Calculated properties

Compound	Symmetry	System	Theory	Remark	Result	experimental value
ordered AlAs$_{0.5}$P$_{0.5}$	P3m1, no. 156	neutral interstitial aluminum ($\mathrm{Al_{i}}$), 48 atoms/cell	LDA	-	computed HOMO-LUMO gap 0.000 eV	-
Mg4S3Te	Pm	Bi substituting for Te (site 2 of 2), 1 in 4	r2SCAN	-	substitution energy E$_{sub}$ 2.7 eV	-
Sn$_{3}$SiGe$_{2}$C$_{2}$	Cmm2, no. 35	-	PBE	doubtful: the cell and its end members may not have kept one structure	ΔH$_{mix}$ relative to Sn$_{3}$SiGe$_{4}$ (P-43m) and Sn$_{3}$SiC$_{4}$ (P-43m) 235.4 meV/atom	-
Ti$_{3}$NbCN$_{3}$	R3m, no. 160	-	PBEsol	-	average DOS within approximately ±0.4 eV of the Fermi level 0.375 states/eV per atom	-
Cd3ZnO4	C2/m	-	r2SCAN+D4	-	atomic volume 12 Å^3/atom	-
Hf$_{3}$Si$_{2}$(100)	P4/mbm, no. 127	slab thickness = 3.5 Å	SevenNet-0 (machine-learned potential)	-	surface energy per unit area 2.5 J m⁻²	-
Cd$_{3}$SeTe$_{2}$(100)	Imm2, no. 44	slab thickness = 9.0 Å	PBEsol	-	surface energy per unit area 0.3 J m⁻²	-
NiSi2	Fm-3m	(111) surface, 6.2 Å film	PBEsol	-	average distance from each atom to its closest neighbor 2.309 Å; separation of the film's two opposite outermost atomic planes 4.393 Å; minimum atomic pair distance r$_{min}$ 2.306 Å	-
Ta$_{2}$NbW$_{3}$	Pm, no. 6	-	r2SCAN+rVV10	doubtful: it includes the strain energy of another functional's geometry	ΔH$_{mix}$ relative to NbW (Amm2) and TaW (Amm2) -10.13 meV/atom	-
fluorite-type SrF$_{2}$	-	-	PET-OMat-S (machine-learned potential)	-	atomic volume 17 Å^3/atom	volume = 15.54 Å³/atom (diffraction)
Ga$_{2}$NP	P3m1, no. 156	sulfur dopant on a phosphorus site ($\mathrm{S_{P}}$), 1/9 substitution	PBEsol	-	cell length a 3.513 Å; unit-cell parameter c 5.838 Å; average distance from the impurity site to the 4 nearest atoms 2.346 Å; relative change in volume per atom 0.540 %	-
Pb5S4Se	I4/mmm	(100) surface, 6.3 Å film	LDA	-	average distance from each atom to its closest neighbor 2.769 Å; separation of the film's two opposite outermost atomic planes 4.184 Å; minimum atomic pair distance r$_{min}$ 2.655 Å	-
Ge3Sn5	Cm	-	PBEsol	doubtful: it includes the strain energy of another functional's geometry	enthalpy of formation 0.1 eV/atom	-
LaY	P-6m2, no. 187	-	LDA	-	average DOS within approximately ±0.2 eV of the Fermi level 1.651 states/eV per atom	-
ordered Cd$_{0.5}$Zn$_{0.5}$O	Pmm2, no. 25	neutral cadmium vacancy ($\mathrm{V_{Cd}}$), +1% biaxial strain in the (100) plane of the ordered structure, 32-atom supercell, referenced to the pure elements	PBEsol	doubtful: it includes the strain energy of another functional's geometry	energy of formation 4.7 eV	-
β-Si3N4	P63/m	neutral H interstitial, 28-atom cell, N-rich	PBE+D3(BJ)	doubtful: it includes the strain energy of another functional's geometry	energy of formation 3.7 eV	-
Si$_{2}$GeC	P-4m2, no. 115	-	MS2	-	atomic volume 15 Å^3/atom	-
PdNiB(100)	Pmn2$_{1}$, no. 31	slab thickness = 6.1 Å	PBE	-	average distance from each atom to its closest neighbor 1.983 Å; separation of the film's two opposite outermost atomic planes 4.715 Å; minimum atomic pair distance r$_{min}$ 1.921 Å	-
W	-	thin film exposing the (001) face, thickness of about 14 Å, with substitution of the outermost W by Ti	PBE	-	average DOS within approximately ±0.2 eV of the Fermi level 0.790 states/eV per atom	-
ordered Sn$_{0.5}$Ge$_{0.5}$O$_{2}$	P-42$_{1}$m, no. 113	silver dopant on a tin site ($\mathrm{Ag_{Sn}}$), 1/4 substitution	TPSS	doubtful: the moment doesn't fit the electron count, so bands are partly filled on this k-mesh	total magnetic moment per cell 0.500 μ_B; largest local magnetic moment (spin contribution) 0.172 μ_B	-
ordered In$_{0.6}$Al$_{0.4}$P	R3m, no. 160	-	PET-MAD-S 1.6 (machine-learned potential)	-	atomic volume 24 Å^3/atom	-
BiSb$_{3}$Te$_{6}$	Cm, no. 8	-	MACE-MPA-0 (machine-learned potential)	doubtful: it includes the strain energy of another functional's geometry	enthalpy of formation -0.2 eV/atom	-
ordered Mg$_{0.5}$Cd$_{0.5}$S(11-20)	P3m1, no. 156	slab thickness = 8.1 Å	PBE+D3	doubtful: it includes the strain energy of another functional's geometry	surface energy per unit area 0.6 J m⁻²	-
ordered W$_{0.25}$Mo$_{0.75}$N	P-6m2, no. 187	neutral interstitial boron ($\mathrm{B_{i}}$), 32 atoms/cell	PBEsol	-	average DOS within approximately ±0.4 eV of the Fermi level 0.435 states/eV per atom	-